wurtzite gallium phosphide (P6₃mc, hexagonal), (0001) biaxial strain, ε∥ = +1.5%, ε⊥ = 0
functional: r2SCAN
remark: without LO-TO splitting
highest-frequency Γ mode without LO–TO splitting: 366 cm^-1
observed: unstrained GaP (F-43m): highest zone-centre phonon = 364.2 cm⁻¹ (far-infrared ellipsometry)

YCo3AlSi (P63/mmc)
functional: MACE-MPA-0 (machine-learned potential)
remark: without LO-TO splitting
highest-frequency Γ mode without LO–TO splitting: 437 cm^-1

HfSSe (P3m1)
functional: optB88-vdW
remark: without LO-TO splitting
highest-frequency Γ mode without LO–TO splitting: 297 cm^-1

SnSi₅C₆ (P3m1, trigonal)
functional: PET-OMat-S (machine-learned potential)
remark: without LO-TO splitting
highest-frequency Γ mode without LO–TO splitting: 906 cm^-1

HgMg₂SeTe₂ (P3m1, trigonal), +1.2% (0001) biaxial strain
functional: PBE+D3(BJ)
remark: without LO-TO splitting
highest-frequency Γ mode without LO–TO splitting: 299 cm^-1

strontium disilicide (SrSi₂) (P4₁32, cubic)
functional: PET-OMat-S (machine-learned potential)
remark: without LO-TO splitting
highest-frequency Γ mode without LO–TO splitting: 404 cm^-1

MnNi2Si (Fm-3m)
functional: MACE-MPA-0 (machine-learned potential)
remark: without LO-TO splitting
highest-frequency Γ mode without LO–TO splitting: 274 cm^-1

HfZr (P6̄m2, hexagonal), +2% (0001) biaxial strain
functional: PBEsol
remark: without LO-TO splitting
highest-frequency Γ mode without LO–TO splitting: 139 cm^-1